Computed values

Task: estimate the PBE+D3 result for the Sr2Bi (100) surface (I4/mmm) (t_film = 10.1 Å) (remark: doubtful: it includes the strain energy of another functional's geometry).
Answer: surface energy 0.58 J/m²

Q: What does DFT-HSE06 give for the (010) surface of HfTiO4 (P21212) (5.1 Å film)?
A: The ionization energy is 7.75 eV.

Q: What does DFT-PBE give for Tl6TaNbSe8 (P-43m)?
A: The electron effective mass is 1.22 electron masses.

Q: What does vdW-DF-C09 give for a hafnium-on-barium substitution in Ba3N (P63/mcm) (substituted fraction x = 1/18)?
A: The density of states within about 0.4 eV of the Fermi level is 0.730 states/eV per atom.

Q: What does DFT-PBE give for rock-salt PbS?
A: The bulk modulus is 52 GPa.
Measurements on it find a bulk modulus of 52.9 GPa.

Q: What does MACE-MPA-0 (machine-learned potential) give for a bromine-on-sulfur substitution in LiGaS2 (I-42d) (substituted fraction x = 1/16)?
A: The substitution energy is 0.15 eV.

Q: What does PBEsol+D3(BJ) give for the (10-10) surface of wurtzite GaSb (P63mc) (11.2 Å film) (remark: doubtful: it includes the strain energy of another functional's geometry)?
A: The surface energy is 0.73 J/m².

Task: estimate the DFT (LDA) result for the BeSnAs2 (11-20) surface (R3m) (t_film = 3.9 Å).
Answer: mean distance to the nearest neighbour 2.278 Å, distance between the film's outermost nuclei 2.461 Å and shortest distance between two atoms 2.169 Å

Q: What does r2SCAN+D3(BJ) give for Cd3Zn3TeS2Se3 (P31m)?
A: The calculated widest gap near the Fermi level is 1.358 eV and the calculated gap between filled and empty levels is 1.358 eV.

Task: estimate the DFT-PBE result for the HfVSi4 (010) surface (Amm2) (t_film = 5.3 Å).
Answer: surface energy 1.80 J/m²

Task: estimate the PBE+rVV10L result for brucite MgH2O2 (P-3m1).
Answer: calculated band gap 4.40 eV

Q: What does DFT-PBEsol give for the bronze-phase TiO2 (100) surface (t_film = 11.7 Å)?
A: The electron affinity is 4.76 eV.
As measured, TiO2 (phase not stated) has an electron affinity of 4.2 eV (approximate, solar cell photoanode).

Q: What does DFT (LDA) give for the PbSiC2 (11-20) surface (P3m1) (t_film = 6.8 Å)?
A: The electron affinity is 4.89 eV.

Task: estimate the DFT (LDA) result for ordered Ga0.75Al0.25As (P3m1).
Answer: calculated band gap 0.49 eV
In experiments on Ga0.75Al0.25As (alloy, F-43m), the band gap is 1.81 eV (film, 300 K, direct, reflectivity).

Task: estimate the rev-vdW-DF2 result for AuSn2 (I4/mmm).
Answer: calculated band gap 0.00 eV
As measured, AuSn2 (Pbca) has a band gap of 0 eV (a metal, no gap).

Task: estimate the DFT-PBEsol result for the Ca2AgZn (010) surface (Amm2) (t_film = 4.0 Å).
Answer: work function 2.86 eV

Task: estimate the DFT (LDA) result for a 2D sheet of TaAsCl (R3m) (layer count 3) (remark: doubtful).
Answer: work function 5.24 eV

Task: estimate the PBE+D3 result for the Cu (110) surface (t_film = 9.0 Å).
Answer: density of states within about 0.2 eV of the Fermi level 0.343 states/eV per atom

Task: estimate the DFT-r2SCAN result for a magnesium-on-gallium substitution in GaAlNP (R3m) (25% Mg doping).
Answer: calculated gap between filled and empty levels 0.000 eV

Q: What does DFT (LDA) give for the neutral chlorine vacancy in TiBrCl (P4/nmm) (24 atoms/cell)?
A: The net spin moment of the cell is 17 μB and the largest spin moment on one atom is 1.571 μB.

Task: estimate the PET-OMat-S (machine-learned potential) result for a neutral interstitial hydrogen atom in A15 Nb3Pb (supercell size: 32 atoms, chemical potential limit: Pb-rich).
Answer: formation energy -0.12 eV

Task: estimate the DFT-PBE result for ScHf5 (P-62m).
Answer: density of states within about 0.2 eV of the Fermi level 0.649 states/eV per atom

Task: estimate the PBE+D3(BJ) result for a 2D sheet of HfSnSe2Te2 (Pm) (layer count 2) (remark: doubtful).
Answer: work function 5.33 eV

Q: What does DFT-r2SCAN give for the CuO (101) surface (P42/mmc) (t_film = 7.6 Å)?
A: The work function is 5.45 eV.
When CuO (C2/c) is measured, the work function is 5.34 eV (photoemission).

Task: estimate the DFT (LDA) result for the α-AgGaO2 (11-20) surface (t_film = 6.0 Å).
Answer: ionization energy 5.81 eV

Task: estimate the DFT (LDA) result for the (0001) surface of Mg3Sn (P63/mmc) (10.3 Å film).
Answer: calculated band gap 0.00 eV

Task: estimate the PBE+D3 result for the (110) surface of stishovite (SiO2) (P42/mnm) (11.9 Å film).
Answer: calculated smallest direct gap 3.756 eV
As measured, bulk SiO2 (P42/mnm) has an optical gap of 8.75 eV (single crystal, 290 K, optical absorption threshold).

Task: estimate the DFT-r2SCAN result for HfNbV2O8 (Pmmm).
Answer: density of states within about 0.4 eV of the Fermi level 0.363 states/eV per atom, spin polarisation near the Fermi level 93.00 % and largest spin moment on one atom 1.417 μB

Task: estimate the PBE+D3(BJ) result for InGa3Se3S (P3m1).
Answer: bulk modulus 30 GPa

Task: estimate the DFT-PBEsol result for a bismuth-on-silicon substitution (11-fold site) in Fe3Al2Si3 (P-1) (substituted fraction x = 1/12) (remark: doubtful).
Answer: substitution energy 4.23 eV

Q: What does DFT (LDA) give for Sc2AlInN4 (Pmmm)?
A: The formation energy is -1.42 eV per atom.

Task: estimate the DFT-r2SCAN result for the (100) surface of Sn2CGe (Pmn21) (3.9 Å film).
Answer: surface energy 0.75 J/m²